Simulation summary

[r2SCAN meta-GGA] Pb₃BiCs₂ (R3̄m): mass density = 7.794 g/cm³, mean nearest-neighbour (NN) spacing = 3.632 Å, unit-cell parameter a = 6.852 Å, length of lattice vector c = 17.24 Å, average of the 16 shortest interatomic distances from the Cs site = 4.099 Å
[DFT (PBE)] ZnSiPAs (I212121): mass density = 3.990 g/cm³, mean nearest-neighbour (NN) spacing = 2.339 Å, unit-cell parameter a = 5.518 Å, lattice parameter b = 5.565 Å, length of lattice vector c = 10.81 Å, average of the 4 shortest interatomic distances from the Si site = 2.332 Å
[DFT (PBE)] CsCl-type RhMg (Pm3̄m): mass density = 6.955 g/cm³, mean nearest-neighbour (NN) spacing = 2.702 Å, unit-cell parameter a = 3.120 Å, average of the 8 shortest interatomic distances from the Mg site = 2.702 Å; vs measured: a = 3.099 Å (X-ray powder diffraction)
[DFT (PBEsol)] Li₁₀LaBa (Pmmm): mass density = 1.839 g/cm³, mean nearest-neighbour (NN) spacing = 2.943 Å, unit-cell parameter a = 4.907 Å, lattice parameter b = 7.565 Å, length of lattice vector c = 8.406 Å, mean first-shell distance at the Li site = 3.179 Å
[DFT (PBE)] CsCl-type AlCo: mass density = 6.155 g/cm³, mean nearest-neighbour (NN) spacing = 2.469 Å, unit-cell parameter a = 2.851 Å, average of the 8 shortest interatomic distances from the Al site = 2.469 Å; vs measured: density = 6.04 g/cm³ (cubic, theoretical density), a = 2.86 Å (CsCl type)
[PBE+D3(BJ)] LiInH₂F₂ (R3m): mass density = 4.050 g/cm³, mean nearest-neighbour (NN) spacing = 1.905 Å, unit-cell parameter a = 3.905 Å, length of lattice vector c = 15.07 Å, average of the 8 shortest interatomic distances from the In site = 2.219 Å
[r2SCAN meta-GGA] LiCuO (C2/c), at 2.5 GPa: mass density = 4.407 g/cm³, mean nearest-neighbour (NN) spacing = 1.843 Å, average of the 2 shortest interatomic distances from the Li site = 1.871 Å
[rev-vdW-DF2] Sn₂S₃Se (P3m1): mass density = 5.017 g/cm³, mean nearest-neighbour (NN) spacing = 2.686 Å, unit-cell parameter a = 3.692 Å, length of lattice vector c = 11.57 Å, average of the 6 shortest interatomic distances from the Sn site = 2.698 Å
[DFT (PBE)] ZrHfMg₂O₆ (P4/mmm): mass density = 5.010 g/cm³, mean nearest-neighbour (NN) spacing = 2.213 Å, unit-cell parameter a = 4.094 Å, length of lattice vector c = 8.191 Å, average of the 12 shortest interatomic distances from the Mg site = 2.896 Å
[DFT (PBE)] VTiO₄ (Pmn2₁): mass density = 3.924 g/cm³, mean nearest-neighbour (NN) spacing = 1.875 Å, unit-cell parameter a = 3.843 Å, lattice parameter b = 3.708 Å, length of lattice vector c = 9.670 Å
[DFT (PBEsol)] L12 Al₃Ti: mass density = 3.465 g/cm³, mean nearest-neighbour (NN) spacing = 2.795 Å, unit-cell parameter a = 3.952 Å, average of the 12 shortest interatomic distances from the Ti site = 2.795 Å; vs measured: a = 4.001 Å (metastable L1_2, AuCu3 type, made by mechanical alloying); Al3Ti (I4/mmm): density = 3.4 g/cm³
[DFT (PBEsol)] Nb₃Zr₃CN₅ (Cm): mass density = 7.837 g/cm³, mean nearest-neighbour (NN) spacing = 2.195 Å, unit-cell parameter a = 12.15 Å, lattice parameter b = 3.086 Å, length of lattice vector c = 7.595 Å, ∠(a, c) of the conventional cell = 109.3 degrees
[DFT (PBEsol)] Al₂CS (R3m): mass density = 2.653 g/cm³, mean nearest-neighbour (NN) spacing = 2.034 Å, unit-cell parameter a = 3.433 Å, length of lattice vector c = 18.04 Å, mean first-shell distance at the Al site = 1.987 Å
[DFT (PBEsol)] In₂O (Pn3̄m): mass density = 6.418 g/cm³, mean nearest-neighbour (NN) spacing = 2.177 Å, unit-cell parameter a = 5.028 Å, average of the 2 shortest interatomic distances from the In site = 2.177 Å; vs measured: In2O (phase not stated): density = 6.99 g/cm³
[DFT (PBE)] Ta₂C (Fd3̄m): mass density = 14.77 g/cm³, mean nearest-neighbour (NN) spacing = 2.186 Å, unit-cell parameter a = 8.762 Å, average of the 3 shortest interatomic distances from the Ta site = 2.186 Å; vs measured: Ta2C (hexagonal): density = 15 g/cm³ (theoretical (fully dense))
[DFT (PBE)] SnO₂ (P3₂21): mass density = 4.520 g/cm³, mean nearest-neighbour (NN) spacing = 1.968 Å, unit-cell parameter a = 5.482 Å, length of lattice vector c = 6.383 Å, shortest Sn–X distance (X any atom) = 1.968 Å; vs measured: SnO2 (cassiterite, P42/mnm): density = 6.993 g/cm³
[DFT (PBE)] L12 InLa₃, under biaxial strain of +1% in the (110) plane: mass density = 6.660 g/cm³, mean nearest-neighbour (NN) spacing = 3.564 Å, shortest La–X distance (X in the first shell) = 3.564 Å, longest La bond length in the first coordination shell = 3.626 Å, out-of-plane strain ε_⊥ for the (110) orientation = -0.741 %
[r2SCAN meta-GGA] HfVO4 (R-3m): mass density = 8.354 g/cm³, mean nearest-neighbour (NN) spacing = 2.071 Å, unit-cell parameter a = 3.474 Å, length of lattice vector c = 16.74 Å, average of the 8 shortest interatomic distances from the V site = 2.078 Å
[DFT-LDA] In₂S₃ (R3̄): mass density = 4.880 g/cm³, mean nearest-neighbour (NN) spacing = 2.559 Å, unit-cell parameter a = 6.470 Å, length of lattice vector c = 18.35 Å, average of the 6 shortest interatomic distances from the In site = 2.604 Å; vs measured: In2S3 (I41/amd): density = 4.63 g/cm³
[r²SCAN+D3(BJ)] orthorhombic CuSe: mass density = 6.152 g/cm³, mean nearest-neighbour (NN) spacing = 2.343 Å, unit-cell parameter a = 3.889 Å, lattice parameter b = 6.993 Å, length of lattice vector c = 16.98 Å, shortest Cu–X distance (X any atom) = 2.272 Å; vs measured: CuSe (klockmannite, P63/mmc): density = 6.122 g/cm³ (298 K, X-ray density)
[DFT (PBEsol)] Al₃NiCuIr (P4mm): mass density = 8.634 g/cm³, mean nearest-neighbour (NN) spacing = 2.528 Å, unit-cell parameter a = 2.944 Å, length of lattice vector c = 8.774 Å, average of the 14 shortest interatomic distances from the Cu site = 2.721 Å
[DFT (PBEsol)] Mo₂AsP (P6̄m2): mass density = 8.263 g/cm³, mean nearest-neighbour (NN) spacing = 2.464 Å, unit-cell parameter a = 3.254 Å, length of lattice vector c = 6.528 Å, average of the 6 shortest interatomic distances from the Mo site = 2.489 Å
[DFT (PBEsol)] Sn₆In₃PdAu₂ (Cm): mass density = 8.664 g/cm³, mean nearest-neighbour (NN) spacing = 2.801 Å, unit-cell parameter a = 23.66 Å, lattice parameter b = 4.346 Å, length of lattice vector c = 5.805 Å, ∠(a, c) of the conventional cell = 90.44 degrees
[rev-vdW-DF2] TiSiCSn (R3m): mass density = 5.257 g/cm³, mean nearest-neighbour (NN) spacing = 2.172 Å, unit-cell parameter a = 3.104 Å, length of lattice vector c = 23.48 Å, mean first-shell distance at the Ti site = 2.657 Å